Simulation summary

cubic BaTiO3 (space group Pm-3m), -3% biaxial strain in the (110) plane
functional: rigid-ion Morse (force field)
average volume per atom: 12.3 Å³/atom
experiment: unstrained BaTiO3 (Pm-3m): volume 13.61 Å³/atom (diffraction)

CuSe (space group Pmmn, orthorhombic), on the lattice of CuTe
functional: r²SCAN+D3(BJ)
mean nearest-neighbour (NN) spacing: 2.431 Å
average Se-site bond length (4 nearest neighbors): 2.459 Å

SnCdO$_2$ (space group P4/nmm, tetragonal)
functional: rev-vdW-DF2
effective mass of electrons: 0.55 m_e

zinc-blende ZnO
functional: HSE06@PBE
computed electronic band gap: 2.34 eV
experiment: band gap 3.27 eV (zinc blende)

Si4C3Ge (space group Amm2), +1% uniaxial strain along [001]
functional: r²SCAN
density of states within about 0.2 eV of the Fermi energy: 0.094 states/eV per atom
strain energy per atom: 0.934 meV atom⁻¹
uniaxial normal stress (compression negative): 2.422 GPa

Sr3LaTaAl3O12 (space group Amm2), +0.8% uniaxial strain along [100]
functional: GGA-PBEsol
longest center-to-vertex distance in the O coordination polyhedron: 1.965 Å
average lateral strain: -0.214 %

Sc$_2$SeTe$_2$, 2D sheet
functional: HSEsol
EA: 4.87 eV

ScAlNb$_2$O$_8$ (space group Cm, monoclinic), on the lattice of LuAlNb2O8
functional: r²SCAN
remark: doubtful
reciprocal of the direction-averaged inverse hole effective mass: 5.097 m_e